DFT results

formula & space group & system & theory & remark & volume [Å³ per atom] & experiment \\
\hline
Cs$_2$CdZnO$_3$ & Pc, #7 & +2% isotropic strain within the (100) plane & PBEsol & - & 18.8 & - \\
Na$_2$MnN$_2$ & P$\bar{3}$m1, #164 & - & r2SCAN & - & 13.9 & - \\
Zr3HfO8 & P-4m2 & -2% biaxial strain in the (001) plane & PET-OMat-S (machine-learned potential) & - & 11.1 & - \\
Li$_2$TaNbO$_6$ & R3, #146 & under uniaxial strain of +2.4% in the [1$\bar{1}$00] direction & PBEsol & - & 10.7 & - \\
MgO (magnesium monoxide) & - & under uniaxial strain of -0.75% in the [110] direction & PW91 & - & 9.7 & unstrained MgO (Fm-3m): volume = 9.35 Å³/atom (300 K, diffraction) \\
HgZnPI & Pmm2, #25 & -1% isotropic strain within the (001) plane & PBEsol & - & 27.8 & - \\
NaLiAs2F12 & R-3m & at 1.5 GPa & PET-MAD-S 1.6 (machine-learned potential) & - & 14.0 & - \\
SrPbSn$_2$O$_6$ & P4/mmm, #123 & - & MACE-MPA-0 (machine-learned potential) & - & 13.9 & - \\
CdAl & R$\bar{3}$m, #166 & - & PBE & - & 20.1 & - \\
CrPbSTe & R3m, #160 & - & r2SCAN & not the ground state & 24.2 & - \\
NiSi (nickel monosilicide) & Fm$\bar{3}$m, #225 & - & PET-OMat-S (machine-learned potential) & - & 13.3 & NiSi (Pnma): volume = 12.15 Å³/atom (diffraction) \\
Ba3ZrSn2O9 & P4/mmm & - & PET-OMat-S+D3(BJ) (machine-learned potential) & - & 14.6 & - \\